Computed values

Within HSE06, trigonal BaSi2 [P-3m1] (-1.2% uniaxial strain along [0001]) (remark: without LO-TO splitting) is found to have a highest-frequency Γ mode without LO–TO splitting of 410 1/cm. Measurements on BaSi2 (orthorhombic, Pnma) find a highest zone-centre phonon of 486 cm⁻¹ (film, Raman microscopy).

Si5C [P3m1] was studied in r2SCAN (remark: without LO-TO splitting), where its highest-frequency Γ mode without LO–TO splitting equals 737 1/cm.

Within r2SCAN, Sr$_{2}$Cr$_{3}$As$_{2}$O$_{2}$ [I-4m2, no. 119] (pressure: 4 GPa) (remark: without LO-TO splitting) is found to have a highest-frequency Γ mode without LO–TO splitting of 484 1/cm.

Within rVV10, Sn$_{3}$Se$_{2}$I$_{2}$ [C2/m, no. 12] (remark: without LO-TO splitting) is found to have a highest-frequency Γ mode without LO–TO splitting of 143 1/cm.

Within r2SCAN, NbPd2Zn3 [P4mm] (remark: without LO-TO splitting) is found to have a highest-frequency Γ mode without LO–TO splitting of 221 1/cm.

Within HSE06, BaInGeH [P3m1, no. 156] (remark: without LO-TO splitting) is found to have a highest-frequency Γ mode without LO–TO splitting of 1036 1/cm.

NbMo$_{2}$CrO$_{6}$ [R3, no. 146] was studied in PBEsol (remark: doubtful; without LO-TO splitting), where its highest-frequency Γ mode without LO–TO splitting equals 659 1/cm.

VPd3Au2 [Cmmm] (on the lattice of TiPd3Au2) was studied in PBEsol (remark: without LO-TO splitting), where its highest-frequency Γ mode without LO–TO splitting equals 213 1/cm.